Simulation summary

Compound, Space group, Case, Method, Remark, Result, experiment
Y₂PtCuAl₄, No. 38, -, GGA-PBEsol, -, cell volume per atom 18.1 Å^3/atom, -
MoPt, Pmma, "-2.4% biaxial strain in the (010) plane, other dimensions held", MEAM (force field), -, lowest zone-center optical phonon frequency (negative if imaginary) 89.05 cm⁻¹, -
SnCd₄Se₅, No. 82, -, GGA-PBEsol, -, lowest zone-center optical phonon frequency (negative if imaginary) 37.34 cm⁻¹; average high-frequency dielectric constant 8.327; directionally averaged long-wavelength refractive index 2.886, -
Zn₂OCl₂, No. 164, -, M06-SX, -, computed electronic band gap 3.57 eV, -
rock salt AgBr, -, -, DFT-LDA, -, cell volume per atom 21.8 Å^3/atom, volume = 24.04 Å³/atom (diffraction)
GaAlNP, No. 156, +1.5% uniaxial strain along [0001], SCAN+rVV10, -, strain energy per atom 3.311 meV/atom; σ_uniaxial (tensile > 0) 3.758 GPa, -
GaB₃As₄, No. 164, -, GGA-PBEsol, without LO-TO splitting, highest phonon wavenumber at q = 0 (without LO–TO splitting) 784 cm⁻¹, -
BaLaZn₂Si₂, No. 164, -, r2SCAN meta-GGA, -, cell volume per atom 24.6 Å^3/atom, -
WMoIrAl, No. 216, -, GGA-PBEsol, -, elastic constant C44 120.8 GPa; νH 0.313; longitudinal acoustic velocity (polycrystalline average) 5.506 km/s; polycrystalline transverse sound velocity 2.871 km/s; θD from elastic constants 390.6 K, -
Ti₄ZrN₄, No. 87, on the lattice of Hf4ZrN4, PBEsol+DMFT, -, maximum long-time d-shell magnetic moment in the paramagnetic phase 0.120 μ_B; largest instantaneous d-shell magnetic moment 1.472 μ_B; quasiparticle mass renormalization 1.169, -
K₃TeH, No. 221, -, GGA-PBEsol, -, bulk modulus K 17 GPa, -
Sc₄MoWN₈, No. 22, -, MACE-MPA-0+D3(BJ) (machine-learned potential), -, formation energy -1.20 eV per atom, -
Zr₂MoAu, No. 225, -, MACE-MPA-0 (machine-learned potential), -, cell volume per atom 18.9 Å^3/atom, -
NaLiCdTiO₄, No. 82, -, CHGNet 0.3.0 (machine-learned potential), -, cell volume per atom 14.0 Å^3/atom, -
Cs2KAc3Te6, C2/m, -, HSE06 hybrid DFT, -, formation energy -1.72 eV per atom, -
ScZnIn2, P4/mmm, -, r2SCAN meta-GGA, -, a 4.350 Å; unit-cell parameter c 4.280 Å; density 6.970 g/cm3; average nearest-neighbor distance 3.051 Å, -